{"formula": "W₂MoO₉ (tungsten molybdenum oxide)", "sg": "Cmmm, #65", "xc": "GGA-PBEsol", "lattice constant a [Å]": 7.393, "lattice constant b [Å]": 12.77, "lattice constant c [Å]": 3.796, "density [g/cm³]": 5.629, "mean distance to the nearest neighbour [Å]": 1.898}
{"formula": "Sn3Si2Ge5", "sg": "R3m", "case": "+0.8% uniaxial strain along [0001]", "xc": "GFN1-xTB (tight binding)", "energy relative to the unstrained cell [meV/atom]": 0.510, "uniaxial stress, positive in tension [GPa]": 0.736}
{"formula": "TiF₂Br₂", "sg": "Cmmm, #65", "xc": "r²SCAN", "computed band gap [eV]": 0.75}
{"formula": "WTe2", "case": "sheet, -0.8% uniaxial strain in its plane, at right angles to a shortest lattice vector", "xc": "GGA-PBEsol", "ionization potential [eV]": 4.75}
{"formula": "K₂CdSiSe₄", "sg": "I4̄, #82", "case": "+1.5% [110] uniaxial strain, lateral dimensions fixed", "xc": "GGA-PBE", "lowest optical phonon at the zone centre (negative if imaginary) [cm⁻¹]": 36.65}
{"formula": "CdHgSSe", "sg": "P3m1, #156", "case": "uniaxial strain ∥ [112̄0]: +1.5%", "xc": "PET-OMat-S (machine-learned potential)", "lowest optical phonon at the zone centre (negative if imaginary) [cm⁻¹]": 31.35}
{"formula": "ZrSeTe", "case": "2D sheet, uniaxial strain of +1.6% in the sheet plane, transverse to the shortest primitive vector", "xc": "GGA-PBEsol", "density of states within about 0.2 eV of the Fermi level [states/eV per atom]": 0.254, "energy relative to the unstrained cell [meV/atom]": 0.900, "uniaxial stress, positive in tension [N/m]": 0.664}
{"formula": "copper(I) telluride (Cu₂Te)", "sg": "Fm3̄m, #225", "case": "under an applied pressure of 3 GPa", "xc": "GGA-PBE", "lattice constant a [Å]": 6.095, "density [g/cm³]": 7.470, "mean distance to the nearest neighbour [Å]": 2.639, "shortest distance from Cu to its first shell of neighbours [Å]": 2.639, "longest distance from Cu to its first shell of neighbours [Å]": 2.639, "change in volume [%]": -3.796, "measured": "Cu2Te (cubic high-temperature, Fm-3m) at ambient pressure: a = 6.12 Å (high-temperature phase, above 568 C); Cu2Te (hexagonal, P6/mmm) at ambient pressure: density = 7.34 g/cm³"}
{"formula": "ordered VS₁.₅Se₀.₅", "case": "2D sheet, biaxial strain ε_∥ = +4%", "xc": "WC", "net magnetic moment [μB per atom]": 0.30}
{"formula": "ordered Mg₀.₅Zn₀.₅O", "sg": "Cm, #8", "xc": "optB88-vdW", "remark": "doubtful: it includes the strain energy of another functional's geometry", "formation energy [eV per atom]": -2.33}
{"formula": "tantalum nitride (TaN)", "sg": "P6₃mc, #186", "xc": "r²SCAN", "remark": "doubtful", "mean Fermi velocity [10⁵ m/s]": 2.591}
{"formula": "In₃SbP₂", "sg": "I4̄m2, #119", "case": "-1% equibiaxial strain in (110)", "xc": "PET-OMat-S (machine-learned potential)", "lowest optical phonon at the zone centre (negative if imaginary) [cm⁻¹]": 41.50}
{"formula": "Mo3ReS8", "sg": "Pmm2", "case": "+1% uniaxial strain along [010]", "xc": "PBE+D3(BJ)", "density of states within about 0.4 eV of the Fermi level [states/eV per atom]": 0.240}
{"formula": "Hf₂ZrGeO₈", "sg": "Amm2, #38", "xc": "GGA-PBE", "formation energy [eV per atom]": -2.89}
{"formula": "trigonal selenium", "xc": "r2SCAN+D3(BJ)", "computed smallest direct gap [eV]": 1.281, "measured": "smallest direct gap = 1.95 eV (at an unstated temperature)"}
{"formula": "Fe2GeSi", "sg": "P-6m2", "xc": "r²SCAN", "remark": "doubtful: it includes the strain energy of another functional's geometry", "formation energy [eV per atom]": -0.05}
{"formula": "ordered Ge₀.₅Si₀.₅O₂", "sg": "P6̄m2, #187", "xc": "r²SCAN", "mean electron effective mass [electron masses]": 0.52}
{"formula": "Mg₂Cd₂CaZnS₆", "sg": "Cm, #8", "xc": "GGA-PBEsol", "lowest optical phonon at the zone centre (negative if imaginary) [cm⁻¹]": 42.19, "mean electronic relative permittivity": 5.006, "long-wavelength refractive index (mean over directions)": 2.237}
{"formula": "FeMoPAs", "sg": "P3m1, #156", "xc": "MACE-MPA-0 (machine-learned potential)", "shear modulus (Hill average) [GPa]": 92.42, "Young's modulus (Hill average) [GPa]": 237.8, "elastic constant C11 [GPa]": 255.7, "elastic constant C12 [GPa]": 120.9, "elastic constant C13 [GPa]": 162.9, "elastic constant C33 [GPa]": 287.2}
{"formula": "TaMoTe4", "case": "sheet, +2% biaxial strain in its plane", "xc": "GGA-PBE", "mean distance to the nearest neighbour [Å]": 2.773, "height between the outermost atoms [Å]": 3.675, "shortest distance from Te to its first shell of neighbours [Å]": 2.764, "longest distance from Te to its first shell of neighbours [Å]": 2.823}
{"formula": "AlWMo intermetallic", "sg": "I4mm, #107", "xc": "PET-OMat-S (machine-learned potential)", "elastic constant C44 [GPa]": 83.62, "Poisson's ratio (Hill average)": 0.315, "longitudinal speed of sound in a polycrystal [km/s]": 5.245, "transverse speed of sound in a polycrystal [km/s]": 2.727, "elastic Debye temperature [K]": 362.8}
{"formula": "CuGaSi (copper gallium silicide)", "sg": "P4/nmm, #129", "case": "-1.5% equibiaxial strain in (001)", "xc": "GGA-PBE", "remark": "doubtful", "energy relative to the unstrained cell [meV/atom]": 1.305}
{"formula": "InGaSSe", "sg": "P3̄m1, #164", "xc": "PBE+D3(BJ)", "volume [Å³ per atom]": 25.2}
{"formula": "B₂NP", "sg": "P3m1, #156", "case": "uniaxial strain ∥ [0001]: +2%", "xc": "GGA-PBEsol", "lattice constant a [Å]": 2.869, "lattice constant c [Å]": 4.950, "density [g/cm³]": 3.135, "mean distance to the nearest neighbour [Å]": 1.701, "shortest distance from P to its first shell of neighbours [Å]": 1.850, "longest distance from P to its first shell of neighbours [Å]": 2.017}
{"formula": "Ta₃Si₅ (tantalum silicide)", "sg": "P4/mmm, #123", "xc": "PET-OMAD-S (machine-learned potential)", "volume [Å³ per atom]": 14.8}
{"formula": "WSSe", "case": "2D sheet", "xc": "HSE", "remark": "doubtful", "ionization potential [eV]": 5.46}
{"formula": "WMoS4", "sg": "P-6m2", "case": "+2.4% biaxial strain in the (0001) plane, other dimensions held", "xc": "GFN1-xTB (tight binding)", "remark": "doubtful: it relaxed to a cell whose proportions differ from the given one's by over 8%", "hole mass (harmonic mean over directions) [m_e]": 0.690, "energy relative to the unstrained cell [meV/atom]": 12.96, "mean in-plane stress, positive in tension [GPa]": 4.778}
{"formula": "HfPtSe₄ (hafnium platinum selenide)", "sg": "P2/m, #10", "case": "+1% equibiaxial strain in (100)", "xc": "MACE-MPA-0+D3(BJ) (machine-learned potential)", "volume [Å³ per atom]": 22.9}
{"formula": "1T-platinum ditelluride", "xc": "LDA (VWN)", "density of states within about 0.2 eV of the Fermi level [states/eV per atom]": 0.410, "mean Fermi velocity [10⁵ m/s]": 5.804}
{"formula": "Ni2GeO4", "sg": "Fd-3m", "case": "spins alternating (001) planes", "xc": "PBEsol+U", "remark": "doubtful: it includes the strain energy of another functional's geometry", "energy relative to the ferromagnetic start [meV per Ni atom]": 8.88}
{"formula": "iron diantimonide (FeSb₂)", "sg": "Pnnm, #58", "xc": "GGA-PBE", "net magnetic moment [μB per atom]": 0.31}
{"formula": "CuAlC2O6", "sg": "R-3", "xc": "WC", "formation energy [eV per atom]": -1.68}